First-principles data

[MACE-MPA-0 (machine-learned potential)] Ta4NBr (space group P4mm): bulk modulus = 81 GPa
[PET-OMAD-S (machine-learned potential)] B1 PbTe: bulk modulus = 39 GPa; vs experimental value: bulk modulus = 45.6 GPa (rock salt, 0 K, ultrasonic wave velocity in single crystal)
[SevenNet-l3i5 (machine-learned potential)] InGaSb2 (space group P3m1): bulk modulus = 34 GPa
[DFT (PBEsol)] Ru (space group Fm-3m): bulk modulus = 339 GPa; vs experimental value: Ru (P63/mmc): bulk modulus = 320.8 GPa (300 K)
[SevenNet-l3i5 (machine-learned potential)] Pb2CrReO6 (space group Fm-3m): bulk modulus = 134 GPa
[MACE-MPA-0 (machine-learned potential)] Pb2Sn4SSe5 (space group Cm): bulk modulus = 44 GPa
[MACE-MPA-0 (machine-learned potential)] Ca2TiSnO6 (space group Pmm2) (remark: doubtful: the cell is unstable against strain in DFT): bulk modulus = 102 GPa
[DFT-LDA] HgTe (space group P3_221): bulk modulus = 36 GPa; vs experimental value: HgTe (cubic ZnS type, F-43m): bulk modulus = 44 GPa (mean cation polyhedral modulus, equals crystal's by symmetry)
[PET-MAD-S 1.6 (machine-learned potential)] InB2Sb3 (space group Imm2): bulk modulus = 74 GPa
[PET-OMat-S (machine-learned potential)] Pd8GeSi3 (space group Pm): bulk modulus = 162 GPa
[r2SCAN meta-GGA] In2AlN3 (space group I-4m2): bulk modulus = 161 GPa
[PET-OMat-S (machine-learned potential)] SrNdV2O5 (space group P4/mmm): bulk modulus = 135 GPa
[DFT (PBEsol)] SnSi (space group P2_1): bulk modulus = 37 GPa
[PET-MAD-S 1.6 (machine-learned potential)] NbW2Si6 (space group C222): bulk modulus = 189 GPa
[PET-OMat-S (machine-learned potential)] NiCr2O4 (space group Imma) (remark: doubtful): bulk modulus = 170 GPa; vs experimental value: NiCr2O4 (I41/amd): bulk modulus = 183 GPa (powder, 300 K, synchrotron XRD in helium-loaded diamond-anvil cell)
[PET-OMat-S (machine-learned potential)] CaZrC4 (space group P2/m), P-1 order with 67% unlike pairs (remark: doubtful): bulk modulus = 106 GPa
[r2SCAN meta-GGA] NaHgP (space group P6_3mc): bulk modulus = 33 GPa
[MACE-MPA-0+D3(BJ) (machine-learned potential)] BaYbPI (space group R3m): bulk modulus = 39 GPa
[PET-OMAD-S (machine-learned potential)] InSc2AlN4 (space group P3m1): bulk modulus = 148 GPa
[DFT-LDA] rock-salt TiN (space group Fm-3m): bulk modulus = 316 GPa; vs experimental value: bulk modulus = 270 GPa (polycrystal, 298 K)
[GFN1-xTB (tight binding)] HfTi5C3N3 (space group Pm): bulk modulus = 230 GPa
[MACE-MPA-0 (machine-learned potential)] Mg3ZnO4 (space group P4/mmm): bulk modulus = 154 GPa
[PET-OMAD-S (machine-learned potential)] YGa2N3 (space group P-3m1): bulk modulus = 183 GPa
[PET-OMat-S+D3(BJ) (machine-learned potential)] LuVS4 (space group I4_1/amd): bulk modulus = 67 GPa